[a learned potential, on a structure that the potential relaxed and DFT didn't] Rb3Li7ZnO6 (Cm): equilibrium volume V0 from ML force field relaxation only (no DFT relaxation) = 12.37 A^3/atom, MLFF formation energy E_form of the MLFF-optimised structure without DFT re-optimisation = -1.796 eV atom⁻¹, energy relative to competing phases from a machine-learning potential, on a geometry optimized with the potential but not with DFT = 46 meV atom⁻¹
[r2SCAN+rVV10] LiAg2VO4 (I-4): magnetic moment = 0.00 Bohr magnetons per atom
[PBEsol] copper dinitrate (P21/c): energy width of the frontier d-orbital band = 1.24 eV, largest transfer integral within the frontier d-band manifold = 0.148 eV, dimension of the network formed by the dominant hoppings tij = 2, energy spread of the frontier d-orbital levels = 0.00 eV
[r2SCAN+U] Sr2Co2O5 (C2): mass density = 5.08 g/cm3, energy above the convex hull of competing phases = 79 meV atom⁻¹
[r2SCAN] YCu3Co4O12 (Im-3): compression modulus = 252 GPa
[r2SCAN+rVV10] CsRb2Au3Bi2 (P63/mmc): magnetic moment = 0.00 Bohr magnetons per atom
[PBE] Cs4CrS5 (Cc): mass density = 2.99 g/cm3, energy above the convex hull of competing phases = -18 meV atom⁻¹, cohesive energy (E_coh) = 3.20 eV atom⁻¹
[PBE] CsCl-type PdIn: mass density = 10.17 g/cm3, cohesive energy (E_coh) = 3.50 eV atom⁻¹, density of states at the Fermi energy = 0.40 per eV per atom
[r2SCAN] NbNi2Si2 (I4/mmm): mass density = 6.93 g/cm3, energy above the convex hull of competing phases = 43 meV atom⁻¹, cohesive energy (E_coh) = 5.61 eV atom⁻¹, density of states at the Fermi energy = 0.50 per eV per atom
[r2SCAN+rVV10] silver chromium disulfide (R3m): magnetic moment = 0.00 Bohr magnetons per atom
[PBE] CaAlGeH (P3m1): mean atomic volume = 17.9 A^3/atom
[r2SCAN+rVV10] KAcTe2 (Fm-3m): mean atomic volume = 33.9 A^3/atom
[PBE] LiFe2P2 (I4/mmm): magnetic moment = 0.00 Bohr magnetons per atom
[r2SCAN+rVV10] Ag2HgS2 (P21/c): mean atomic volume = 23.0 A^3/atom; vs expt.: volume = 20.34 Å³/atom (diffraction)
[r2SCAN] La5Tl3 (I4/mcm): formation energy per atom = -0.48 eV atom⁻¹
[PBE] Th2RuTe (P63/mmc): mean atomic volume = 29.0 A^3/atom
[HSE06] Ba2LaTaO6 (R-3): magnetic moment = 0.00 Bohr magnetons per atom
[PBE] BaMg2Bi2 (P-3m1): magnetic moment = 0.00 Bohr magnetons per atom
[PBE] SrSn2P2 (R-3m): formation energy per atom = -0.54 eV atom⁻¹
[r2SCAN] Na2CaPbO4 (P2/c): formation energy per atom = -1.92 eV atom⁻¹
[PBE] D019 MoIr3: formation energy per atom = -0.34 eV atom⁻¹
[r2SCAN+U] Cs4CdNi3F12 (R-3m): current spin polarization along the optimal direction = 0.0 %, maximum altermagnetic splitting ΔE_max = 0.00 eV, average altermagnetic (AM) splitting of opposite-spin bands = 0.000 eV
[r2SCAN+D4] zirconium(II) chloride (C2/m): mean atomic volume = 22.8 A^3/atom; vs expt.: ZrCl2 (R3m): volume = 21.33 Å³/atom (diffraction)
[PBEsol] Sb6O13 (Imm2): magnetic moment = 0.00 Bohr magnetons per atom
[r2SCAN with spin-orbit coupling] RaCdSiTe4 (I-4): Rashba parameter at the conduction band minimum (r2SCAN) = 0.08 eV Å, r²SCAN single-axis weight of the spin polarisation at the bottom of the conduction band = 50 %, overall proportion of CBM spin polarization along one axis from r2SCAN = 50 %, r2SCAN VBM valley splitting = 0.000 meV
[r2SCAN+rVV10] rubidium tetratitanate (C2/m): mass density = 4.08 g/cm3, energy above the convex hull of competing phases = -9 meV atom⁻¹, cohesive energy (E_coh) = 6.29 eV atom⁻¹
[PBE] Er3Nb2B10 (P6/mmm): mass density = 8.36 g/cm3, density of states at the Fermi energy = 0.14 per eV per atom
[HSE06] AgScTe2 (P3m1): calculated direct gap Eg^dir = 1.87 eV, mass density = 5.77 g/cm3
[r2SCAN] potassium hexafluororuthenate(V) (R-3): mass density = 3.64 g/cm3, energy above the convex hull of competing phases = -165 meV atom⁻¹, cohesive energy (E_coh) = 3.94 eV atom⁻¹
[r2SCAN+rVV10] BiVI5Br (Cc): mass density = 5.33 g/cm3, energy above the convex hull of competing phases = 31 meV atom⁻¹, cohesive energy (E_coh) = 2.68 eV atom⁻¹
[r2SCAN+U] RbVTcO5 (C2/c): mean atomic volume = 14.3 A^3/atom
[r2SCAN+rVV10] RbSbBr6 (R-3): mass density = 4.38 g/cm3, energy above the convex hull of competing phases = 18 meV atom⁻¹, cohesive energy (E_coh) = 2.45 eV atom⁻¹